Computed values

monoclinic Cu2SiS3 (Cc)
functional: r2SCAN meta-GGA
high-frequency dielectric constant ε_∞ (r2SCAN): 7.92

AgBiP2Se6 (P312)
functional: r2SCAN meta-GGA
high-frequency dielectric constant ε_∞ (r2SCAN): 6.83

CsAsTeO6 (P312)
functional: r2SCAN meta-GGA
high-frequency dielectric constant ε_∞ (r2SCAN): 2.95

zinc-blende AlAs (F-43m)
functional: r2SCAN meta-GGA
high-frequency dielectric constant ε_∞ (r2SCAN): 8.21
expt.: electronic permittivity 8.16

Zr₃TiO₈ (I-42m)
functional: r2SCAN meta-GGA
high-frequency dielectric constant ε_∞ (r2SCAN): 5.26

CsBa₂SnS₄Cl (I4/mcm)
functional: r2SCAN meta-GGA
high-frequency dielectric constant ε_∞ (r2SCAN): 4.28

SrGaI₅ (I-4)
functional: r2SCAN meta-GGA
high-frequency dielectric constant ε_∞ (r2SCAN): 3.56

ZnGa₂TiN₄ (P3m1)
functional: r2SCAN meta-GGA
high-frequency dielectric constant ε_∞ (r2SCAN): 8.05

KSbSe₂ (Cc)
functional: r2SCAN meta-GGA
high-frequency dielectric constant ε_∞ (r2SCAN): 5.37

Ga₂SnBr₄ (C2/m)
functional: r2SCAN meta-GGA
high-frequency dielectric constant ε_∞ (r2SCAN): 6.73

BaMgS₂ (Cmc2₁)
functional: r2SCAN meta-GGA
high-frequency dielectric constant ε_∞ (r2SCAN): 4.41

ZnAlSbTe (R3m)
functional: r2SCAN meta-GGA
high-frequency dielectric constant ε_∞ (r2SCAN): 9.06

K3TlF4 (I4/mmm)
functional: r2SCAN meta-GGA
high-frequency dielectric constant ε_∞ (r2SCAN): 2.40

KSbS₂ (C2/c)
functional: r2SCAN meta-GGA
high-frequency dielectric constant ε_∞ (r2SCAN): 5.32

CsCuS (Cmcm)
functional: r2SCAN meta-GGA
high-frequency dielectric constant ε_∞ (r2SCAN): 3.79

LiAgAs₂Te₄ (C2/m)
functional: r2SCAN meta-GGA
high-frequency dielectric constant ε_∞ (r2SCAN): 22.86

LuInGa₂O₆ (P31m)
functional: r2SCAN meta-GGA
high-frequency dielectric constant ε_∞ (r2SCAN): 4.04

PbBrCl₃ (P2₁/m)
functional: r2SCAN meta-GGA
high-frequency dielectric constant ε_∞ (r2SCAN): 4.61

Cs₂KCuO₂ (P4₂/mnm)
functional: r2SCAN meta-GGA
high-frequency dielectric constant ε_∞ (r2SCAN): 3.57

AgGaSiTe4 (I-4)
functional: r2SCAN meta-GGA
high-frequency dielectric constant ε_∞ (r2SCAN): 9.67

RbCd(CO₃)F (P-6m2)
functional: r2SCAN meta-GGA
high-frequency dielectric constant ε_∞ (r2SCAN): 2.71

K₂GeCl₄F₂ (C2/m)
functional: r2SCAN meta-GGA
high-frequency dielectric constant ε_∞ (r2SCAN): 2.47

RbBr₃ (P2/m)
functional: r2SCAN meta-GGA
high-frequency dielectric constant ε_∞ (r2SCAN): 7.01

CaAuAsO₄ (Cmcm)
functional: r2SCAN meta-GGA
high-frequency dielectric constant ε_∞ (r2SCAN): 3.99

CsTaO3 (R3m)
functional: r2SCAN meta-GGA
high-frequency dielectric constant ε_∞ (r2SCAN): 4.45

Cu₃NbTeSe₃ (R3m)
functional: r2SCAN meta-GGA
high-frequency dielectric constant ε_∞ (r2SCAN): 7.46

Li₂TiTeO₆ (R3)
functional: r2SCAN meta-GGA
high-frequency dielectric constant ε_∞ (r2SCAN): 4.72

Tl2GeI4 (P21212)
functional: r2SCAN meta-GGA
high-frequency dielectric constant ε_∞ (r2SCAN): 6.08

skutterudite Sn₃Ir₂Se₃ (R-3)
functional: r2SCAN meta-GGA
high-frequency dielectric constant ε_∞ (r2SCAN): 14.42

As₄Te₃S₃ (P2₁)
functional: r2SCAN meta-GGA
high-frequency dielectric constant ε_∞ (r2SCAN): 10.67

CsBr2Cl (Pmn21)
functional: r2SCAN meta-GGA
high-frequency dielectric constant ε_∞ (r2SCAN): 3.28

Li3BiO4 (P42/mnm)
functional: r2SCAN meta-GGA
high-frequency dielectric constant ε_∞ (r2SCAN): 4.42